First-principles data

| Compound | Space group | System | Functional | Remark | Result | measured |
|---|---|---|---|---|---|---|
| GeSb4STe6 | P-3m1 | - | HSE06 | - | calculated maximum gap around the Fermi energy 0.496 eV; calculated energy of the lowest unoccupied state relative to the highest occupied state 0.496 eV | - |
| D03 V3Al | - | neutral vanadium on the Al site, 32-atom cell, V-rich | LDA | doubtful: it includes the strain energy of another functional's geometry | E_form -0.39 eV | - |
| HgB2C8N8 | P-3m1 | neutral B vacancy, 38-atom cell | r2SCAN+D3(BJ) | - | net spin magnetic moment per cell 1 Bohr magnetons; maximum site-projected spin moment 0.557 Bohr magnetons | - |
| γ-TiAl | P4/mmm | Rh substituting for Ti, 1 in 16 | r²SCAN | - | density of electronic states g(E) within roughly 0.4 eV on either side of the Fermi level 0.802 states/eV per atom | - |
| MoIr2Co | Ama2 | - | HSE06 | - | volume 13.2 Å³/atom | - |
| Sc4ZrCu5 | P4/mmm | neutral Zr on the Sc site (site 1 of 2), 40-atom cell, from the pure elements | PET-OMat-S (machine-learned potential) | - | E_form 0.32 eV | - |
| HfWTi2O8 (100) surface | Cmmm | 9.9 Å film | MS-B86bl | doubtful: it includes the strain energy of another functional's geometry | surface energy γ 0.87 J/m² | - |
| SrMgPd2Ga | I-4m2 | Al atom occupying a Ga lattice site, 1 in 5 | PBEsol | - | energy of substitution -0.05 eV | - |
| Hf4TaN4 | I4/m | (001) surface, 9.1 Å film | SCAN+rVV10 | doubtful: it includes the strain energy of another functional's geometry | surface energy γ 2.03 J/m² | - |
| MgYPt4Al2 (11-20) surface | R-3m | 10.7 Å film | PBEsol | - | E_vac − EF 4.39 eV | - |
| RbTlAu2I4 (010) surface | I222 | 4.3 Å film | HSE06 | - | E_vac − E_VBM 6.25 eV | - |
| BeCu2I4 (101) surface | I-42m | 5.3 Å film | SG4 | - | electron affinity (EA) 2.47 eV | - |
| SrZnCl4 | C2/c | In atom occupying a Zn lattice site, 1 in 4 | mTASK | - | calculated maximum gap around the Fermi energy 2.994 eV; calculated energy of the lowest unoccupied state relative to the highest occupied state 1.509 eV | - |
| GdAu2In (110) surface | Fm-3m | 4.9 Å film | SevenNet-l3i5 (machine-learned potential) | - | surface energy γ 0.62 J/m² | - |
| Zr4MgTi11Ru8 | I4mm | - | r2SCAN+SOC | - | density of electronic states g(E) within roughly 0.4 eV on either side of the Fermi level 0.699 states/eV per atom | - |
| ordered BaAs2.5P0.5 | Cm | - | PBEsol | - | polycrystalline shear wave velocity 2.032 km/s; Debye temperature from elastic constants 225.9 K | - |
| Zr6PtPd (100) surface | I4/mmm | 9.3 Å film | HSE12s | - | density of electronic states g(E) within roughly 0.2 eV on either side of the Fermi level 0.768 states/eV per atom | - |
| WC-type ruthenium monoboride (11-20) surface | - | 8.5 Å film | r2SCAN+SOC | - | density of electronic states g(E) within roughly 0.2 eV on either side of the Fermi level 0.416 states/eV per atom | - |
| Cs2PdI2Cl4 | I4/mmm | (100) surface, 8.0 Å film | HSE06 | - | calculated electronic band gap 2.76 eV | - |
| Rh2Pd13 (001) surface | P-1 | 7.6 Å film | HSE06 | - | net spin moment 0.61 μB/atom | - |
| Pb3CdSnTe5 (010) surface | Cm | 9.0 Å film | HSE06 | - | calculated min. direct gap 1.475 eV | - |
| BSi2P (110) surface | I-42d | 8.8 Å film | vdW-DF3-opt2 | - | E_vac − EF 4.91 eV | - |
| Y3Cu | P4/mmm | Au substituting for Cu, 25% Au | r²SCAN | - | unit-cell edge length a 3.510 Å; lattice constant c 8.967 Å; average bond length at the dopant site (8 nearest neighbors) 3.049 Å; relative change in mean atomic volume 1.459 % | - |
| BaRu2BP | I4mm | (100) surface, 8.0 Å film | r²SCAN | - | E_vac − EF 3.71 eV | - |
| ScNi4As2 (001) surface | P42/mnm | 3.7 Å film | HSE06 | doubtful: it includes the strain energy of another functional's geometry | surface energy γ 1.57 J/m² | - |
| Au5Ag4Zn4 | P-1 | neutral Au vacancy (next to 8 Au and 4 Zn), 26-atom cell | r2SCAN+SOC | - | density of electronic states g(E) within roughly 0.4 eV on either side of the Fermi level 0.302 states/eV per atom | - |
| cesium hexaiodotellurate(IV) | Fm-3m | Br atom occupying an I lattice site, 1 in 24 | r2SCAN+D3(BJ) | - | calculated maximum gap around the Fermi energy 1.499 eV; calculated energy of the lowest unoccupied state relative to the highest occupied state 1.499 eV | undoped Cs2TeI6 (Fm-3m): band gap = 1.5 eV (powder, 300 K, UV-vis absorption) |
| Sc5Si2Te | Fmmm | neutral Si-on-Te antisite, 32-atom cell | SCAN | - | density of electronic states g(E) within roughly 0.4 eV on either side of the Fermi level 1.131 states/eV per atom | - |
| Ca2MoO5 | C2 | (100) surface, 8.6 Å film | LDA | - | electron affinity (EA) 2.69 eV | - |
| SnPtO4 (110) surface | I41md | 6.9 Å film | r2SCAN+rVV10 | - | surface energy γ 2.02 J/m² | - |
| Cs2PdS2 | Cmc21 | - | r2SCAN+SOC | doubtful: it includes the strain energy of another functional's geometry | E_f -1.05 eV per atom | - |
| Sr2PdNi3Ge4 | C222 | As atom occupying a Ge lattice site (site 1 of 3), 1 in 12 | rev-vdW-DF2 | - | density of electronic states g(E) within roughly 0.4 eV on either side of the Fermi level 0.574 states/eV per atom | - |